DFT results

## Cd3HgS4 (P3m1)
PET-OMat-S (machine-learned potential) results
volume: 26.4 Å³/atom

## TaMo5 (No. 10), [010] axis strained uniaxially by -1.5%
PBE results
density of states within about 0.2 eV of the Fermi level: 0.501 states/eV per atom

## ordered RuGe0.25Si0.75 (No. 146), [0001] axis strained uniaxially by +1.2%
r2SCAN results
lattice constant a: 6.667 Å
lattice constant c: 8.392 Å
density: 8.653 g/cm³
mean distance to the nearest neighbour: 2.398 Å
shortest distance from Si to its first shell of neighbours: 2.385 Å
longest distance from Si to its first shell of neighbours: 3.017 Å

## Ti3Al5 (No. 47), ε_biax = +3% in the (001) plane
WC results
density of states within about 0.2 eV of the Fermi level: 0.612 states/eV per atom

## Nd3MnBi5 (No. 193)
PBE results
lattice constant a: 9.641 Å
lattice constant c: 6.562 Å
lab value: a = 9.544, c = 6.409 Å (193 K, diffraction)

## soda niter (NaNO3), -3% equibiaxial strain in (0001), other strain components zero
PBE+D3 results
remark: without LO-TO splitting
top optical phonon: 1365 cm-1
lab value: NaNO3 (R-3c): highest zone-centre phonon = 1384 cm⁻¹ (powder, film, micro-Raman)

## ordered MgS0.5Se0.375Te0.125 (No. 156), ε_biax = +1.5% in the (0001) plane
HSE06@PBE results
theoretical smallest direct gap: 2.096 eV

## H3OCl, two-dimensional (2D) nanosheet
PBE results
theoretical band gap: 5.91 eV

## ordered In0.5Ga0.5AlO3 (No. 146), [0001] axis strained uniaxially by +1.6%
PBE results
lattice constant a: 5.038 Å
lattice constant c: 13.96 Å
density: 5.431 g/cm³
mean distance to the nearest neighbour: 1.932 Å
shortest distance from Ga to its first shell of neighbours: 1.953 Å
longest distance from Ga to its first shell of neighbours: 2.199 Å

## Ti2CN (R-3m), -1.2% uniaxial strain along [1-100]
PBE results
mean transverse strain: 0.261 %

## ordered K0.5Cs0.5Cl0.5I0.5 (No. 123), 1 GPa
PBEsol results
remark: doubtful
hole mass (harmonic mean over directions): 0.848 m_e

## Bi2O2Se (No. 139), +4.5% strain along the [001] axis, no transverse cell relaxation
MACE-MPA-0+D3(BJ) (machine-learned potential) results
energy relative to the unstrained cell: 14.86 meV/atom
uniaxial stress, positive in tension: 5.389 GPa